- Nd₂PdO₄ in P2₁/c, spin-paired calculation: r²SCAN cell volume per atom 14.5 Å³ per atom
- BaV₄C₄ in Cmmm: r²SCAN cell volume per atom 14.2 Å³ per atom
- Hf3NbN4 in I4/mmm: PBEsol cell volume per atom 11.2 Å³ per atom
- CsTiV₂W₈Si₂₂N₄₄ in Pm: r²SCAN cell volume per atom 13.3 Å³ per atom
- NdAuTe in P4/nmm: r2SCAN+rVV10 cell volume per atom 27.3 Å³ per atom
- HfZrSe4 in C2/c: r2SCAN+rVV10 cell volume per atom 26.7 Å³ per atom
- YSc3C3 in P213: r2SCAN+rVV10 cell volume per atom 14.3 Å³ per atom
- AlSiAsO₆ in P4₂nm: r²SCAN cell volume per atom 8.5 Å³ per atom
- ordered W₈.₅Mo₁.₅S₁₉ in Imm2: r2SCAN+rVV10 cell volume per atom 18.7 Å³ per atom
- NaMn₄Ge₂ in P4/nmm: r²SCAN cell volume per atom 16.8 Å³ per atom
- CdGa2SiAs4 in I-4: r2SCAN+rVV10 cell volume per atom 23.1 Å³ per atom
- Ti₈Ge₁₆O₄₇Se in P1: HSE06 cell volume per atom 13.1 Å³ per atom
- Al₂SiO₄F₂ in Pnma: r²SCAN cell volume per atom 9.5 Å³ per atom; vs experiment: volume = 9.55 Å³/atom (293 K, diffraction)
- Ti₂Al₂N in R3̄m: r²SCAN cell volume per atom 13.9 Å³ per atom
- LuV2O6 in P-1: HSE06 cell volume per atom 11.7 Å³ per atom
- Ba₁₈NiHf₈O₃₆ in I4/mmm: r2SCAN+U cell volume per atom 16.4 Å³ per atom
- PrIrGe in P4/nmm: r²SCAN cell volume per atom 21.5 Å³ per atom
- Mg₈PtCd₇Si₁₆P₃₂ in P4̄: r2SCANh cell volume per atom 20.7 Å³ per atom
- YBO₃ in R3̄c: r2SCAN+rVV10 cell volume per atom 11.8 Å³ per atom; vs experiment: YBO3 (Cmcm): volume = 10.89 Å³/atom (diffraction)
- ScTaFe2 in Fm-3m: r²SCAN cell volume per atom 14.4 Å³ per atom
- Ta₃Be₂Si in Pnma: r²SCAN cell volume per atom 13.7 Å³ per atom
- ZnBeS₂ in Cm: r²SCAN cell volume per atom 16.9 Å³ per atom
- HoRhBi in P-62m: r²SCAN cell volume per atom 21.9 Å³ per atom
- C40 TaGe2 in P6422: r²SCAN cell volume per atom 16.0 Å³ per atom; vs experiment: volume = 15.79 Å³/atom (diffraction)
- YTiGe in P4/nmm: PBEsol cell volume per atom 20.4 Å³ per atom; vs experiment: volume = 20.85 Å³/atom (diffraction)
- Ba31LaTi7BN32 in P1: r2SCANh cell volume per atom 21.1 Å³ per atom
- GaOF in Pnma: optB86b-vdW cell volume per atom 11.6 Å³ per atom
- PdIn14Ge6S28 in P-1: r2SCANh cell volume per atom 22.9 Å³ per atom
- inverse spinel NiGa₂O₄ in P4₁22: r2SCAN+U cell volume per atom 10.1 Å³ per atom
- K2Sn2O3 in C2/m: r²SCAN cell volume per atom 21.0 Å³ per atom; vs experiment: K2Sn2O3 (R-3m): volume = 21.28 Å³/atom (diffraction)
- RbSc₁₂In₁₁Ta₄Se₃₆ in P6̄m2: r2SCAN+rVV10 cell volume per atom 27.6 Å³ per atom
- IrGaGe in F4̄3m: r²SCAN cell volume per atom 17.1 Å³ per atom